Formula  Symmetry  observed  Theory  V(300 K) from r2SCAN with phonon contributions [Å^3/atom]
KW2O6  Fm-3m  -  r2SCAN, at 300 K with vibrations  12.87
PrNi2As2  P4/nmm  -  r2SCAN, at 300 K with vibrations  16.95
BaTaNbO6  Pmc2_1  -  r2SCAN, at 300 K with vibrations  14.00
NbNiB2  Pnma  -  r2SCAN, at 300 K with vibrations  9.65
olivine-type NaLuSiO4  -  -  r2SCAN, at 300 K with vibrations  12.77
InSn7  P-43m  -  r2SCAN, at 300 K with vibrations  35.57
LaPd3S4  Pm-3n  -  r2SCAN, at 300 K with vibrations  19.55
Na12BeTe3F8  I-43m  -  r2SCAN, at 300 K with vibrations  17.90
Co4BeGaSi2  P4/mmm  -  r2SCAN, at 300 K with vibrations  10.38
CaSiP2  P2_12_12_1  -  r2SCAN, at 300 K with vibrations  21.69
Zn2VO3(IO4)  Pc  volume 12.99 Å³/atom (293 K, diffraction)  r2SCAN, at 300 K with vibrations  13.13
PrNi2Pt3  P6/mmm  -  r2SCAN, at 300 K with vibrations  16.80
Mg2Co5SiB2  P4/mbm  -  r2SCAN, at 300 K with vibrations  10.28
cubic NbC  -  volume 11.16 Å³/atom (diffraction)  r2SCAN+rVV10, at 300 K with vibrations  11.30
Heusler TmNi2Sn  -  -  r2SCAN, at 300 K with vibrations  16.34
Ca2LaSbO6  Pc  -  r2SCAN, at 300 K with vibrations  13.81
KCaBi  P4/nmm  -  r2SCAN+rVV10, at 300 K with vibrations  40.90
α-Ti2O3  -  volume 10.53 Å³/atom (diffraction)  r2SCAN+rVV10, at 300 K with vibrations  10.34
LiRh2P  Fm-3m  -  r2SCAN, at 300 K with vibrations  11.82
Li2Si2O5  Ccc2  volume 11.23 Å³/atom (293 K, diffraction)  r2SCAN, at 300 K with vibrations  11.45
RuSbAs  Pmn2_1  -  r2SCAN, at 300 K with vibrations  19.29
thiogallate-type CdAl2S4  -  volume 22.82 Å³/atom (diffraction)  r2SCAN, at 300 K with vibrations  22.93
Rb4OBr2  I4/mmm  volume 36.52 Å³/atom (diffraction)  r2SCAN, at 300 K with vibrations  37.98
rock-salt TiC  Fm-3m  volume 10.13 Å³/atom (diffraction)  r2SCAN, at 300 K with vibrations  10.23